First-principles data

crystal; symmetry; system; method; remark; result; measured
ZnMg2Li; Fm-3m; -; WC; -; "DOS within ~0.2 eV of EF 0.256 states/eV per atom; average Fermi velocity 10.88 10⁵ m/s"; -
GePbCSn; R3m; -; rev-vdW-DF2; -; "DOS within ~0.2 eV of EF 0.211 states/eV per atom; average Fermi velocity 4.943 10⁵ m/s"; -
PdFeMn; Cm; -; PET-OMat-S (machine-learned potential); doubtful; formation enthalpy 0.07 eV atom⁻¹; -
PtNi3Ga4; R3; -; PW91; -; DOS within ~0.2 eV of EF 0.329 states/eV per atom; -
CuC5N3H4S; P21; at 4 GPa; CHGNet 0.3.0+D3(BJ) (machine-learned potential); -; average volume per atom 9.1 A^3/atom; CuC5N3H4S (P21) at ambient pressure: volume = 12.08 Å³/atom (293 K, diffraction)
AlB2N3; Imm2; -; GGA-PBE; -; average volume per atom 7.4 A^3/atom; -
PbLiAs; P42/mmc; -; GGA-PBEsol; -; "theoretical density 5.878 g/cm^3; nearest-neighbor distance averaged over all atoms 2.616 Å; lattice constant a 4.865 Å; c-axis length 6.901 Å; mean bond length between the As site and its 2 nearest neighbours 2.433 Å"; -
BiGaO2Te; I4mm; -; MACE-MPA-0 (machine-learned potential); -; average volume per atom 19.4 A^3/atom; -
SnGeSeTe; Pmn21; +1.5% uniaxial strain along [100]; rev-vdW-DF2; -; "longest Sn bond length in the first coordination shell 3.498 Å; average strain perpendicular to the loading direction -0.532 %"; -
NbMoS3Se; -; sheet, +1.5% uniaxial strain along a shortest lattice vector, other dimensions held; r2SCAN+rVV10; doubtful; electron work function 6.15 eV; -
Sn2SSe; Pmm2; -; revPBE; -; formation enthalpy -0.43 eV atom⁻¹; -
L10 FeNi; P4/mmm; at 1.5 GPa; GGA-PBEsol; -; average volume per atom 10.7 A^3/atom; FeNi (P4/mmm) at ambient pressure: volume = 11.49 Å³/atom (diffraction)
SnHfO4; Cmmm; -; GGA-PBEsol; -; average volume per atom 12.3 A^3/atom; -
α-ZnCl2; -; -; PBE+D3(BJ); -; average volume per atom 24.5 A^3/atom; ZnCl2 (P21/c): volume = 25.33 Å³/atom (diffraction)
SnMnRb2O3; Pnma; -; PBE+U; -; largest local magnetic moment (spin contribution) 4.480 Bohr magnetons; -
MoNb2O6; P42/mnm; -2.25% uniaxial strain along [001]; r²SCAN; -; average volume per atom 11.4 A^3/atom; -
calcite-type GaBO3; -; +2% biaxial strain in the (10-10) plane; LDA; -; electron band mass 0.58 m₀; -
wurtzite BeS; P63mc; -; GGA-PBEsol; -; "lowest zone-centre optic mode frequency (negative when imaginary) 156.9 cm⁻¹; average ε∞ 5.408; static refractive index n(0) averaged over directions 2.326; birefringence Δn (ne − no) 0.027"; -
RbN2; I4/mmm; -; GGA-PBEsol; -; "DOS within ~0.2 eV of EF 0.640 states/eV per atom; average Fermi velocity 3.413 10⁵ m/s"; -
MnReYbSb2; P3m1; +1.5% uniaxial strain along [0001]; GGA-PBE; -; "lattice constant a 3.950 Å; c-axis length 8.564 Å; theoretical density 9.440 g/cm^3; nearest-neighbor distance averaged over all atoms 2.739 Å; minimum first-shell coordination distance d_min of Sb 2.662 Å; longest Sb bond length in the first coordination shell 2.745 Å"; -
NbTaCN; P-6m2; -1% biaxial strain in the (0001) plane; GGA-PBE; -; computed bandgap 0.00 eV; -
ErLaPAs; R3m; +0.5% uniaxial strain along [0001]; GGA-PBE; -; "average Fermi velocity 1.215 10⁵ m/s; largest local magnetic moment (spin contribution) 2.727 Bohr magnetons; elastic strain energy 0.161 meV per atom; σ (uniaxial, tension positive) 0.384 GPa"; -
NbW2TiC4; Pmm2; at 15 GPa; r²SCAN; -; "longest Nb bond length in the first coordination shell 2.236 Å; relative volume change -4.427 %"; -
Cd3ICl5; -; free-standing 2D crystal; GGA-PBEsol; doubtful; reciprocal of the direction-averaged inverse hole effective mass 1.246 m₀; -
MoTiSi4; Amm2; -; GGA-PBEsol; -; "theoretical density 5.127 g/cm^3; nearest-neighbor distance averaged over all atoms 2.489 Å; lattice constant a 3.575 Å; lattice parameter b 3.459 Å; c-axis length 13.42 Å; mean bond length between the Mo site and its 10 nearest neighbours 2.654 Å"; -
BaCr2Nb2O9; Cmc21; -; r²SCAN; -; largest local magnetic moment (spin contribution) 2.920 Bohr magnetons; -
PdHfTe4; P2/m; -; r2SCAN+rVV10; -; formation enthalpy -0.56 eV atom⁻¹; -
YLa; P-6m2; +2.4% biaxial strain in the (0001) plane; GGA-PBEsol; -; "lattice constant a 3.698 Å; c-axis length 5.720 Å; theoretical density 5.585 g/cm^3; nearest-neighbor distance averaged over all atoms 3.569 Å; minimum first-shell coordination distance d_min of Y 3.569 Å; longest Y bond length in the first coordination shell 3.698 Å"; -
YLiS2; R-3m; -; RPBE; -; computed bandgap 1.94 eV; -
gamma-Si3N4; Fd-3m; +3.6% shear strain between [001] and [110]; MACE-MPA-0+D3(BJ) (machine-learned potential); -; "elastic strain energy 11.79 meV per atom; τ 12.49 GPa"; -
OsMn2TbSi4; Cmcm; -; GGA-PBE; -; formation enthalpy -0.49 eV atom⁻¹; -
Co2ZrSi6; P-3m1; -; revPBE; -; average volume per atom 14.9 A^3/atom; -